{"formula": "In4NPSb2", "sg": "R3m", "xc": "r²SCAN", "mean atomic volume [A^3/atom]": 27.5}
{"formula": "wolframite-type MoNiO4", "case": "pressure: 20 GPa", "xc": "HSE06", "computed band gap [eV]": 2.66, "measured": "MoNiO4 (P2/c) at ambient pressure: band gap = 1.7 eV (polycrystal, 295 K, optical reflectance edge)"}
{"formula": "InPt6Pd2", "sg": "Imm2", "case": "(100) plane strained biaxially by +1.5%", "xc": "SevenNet-l3i5 (machine-learned potential)", "mean atomic volume [A^3/atom]": 16.2}
{"formula": "C16H12N8S2", "sg": "P-1", "xc": "MACE-MPA-0+D3(BJ) (machine-learned potential)", "mean atomic volume [A^3/atom]": 11.0, "measured": "volume = 10.72 Å³/atom (153 K, diffraction)"}